## orthorhombic perovskite PbBaO3, initial structure: Imma
r²SCAN results
remark: doubtful: it includes the strain energy of another functional's geometry
ΔE (vs. Pm-3m phase): -20.23 meV atom⁻¹

## Cu2ThGe2 (I4/mmm, No. 139)
PBEsol results
heat of formation: -0.53 eV/atom

## B2 GdZn
SevenNet-0 (machine-learned potential) results
atomic volume: 23.6 Å^3/atom
measured: volume 23.68 Å³/atom (diffraction)

## gamma-Ge3N4 (Fd-3m), -1% biaxial strain in the (111) plane
PET-OMat-S (machine-learned potential) results
E_strain: 3.595 meV atom⁻¹
half-trace of the in-plane stress tensor (compression negative): -5.721 GPa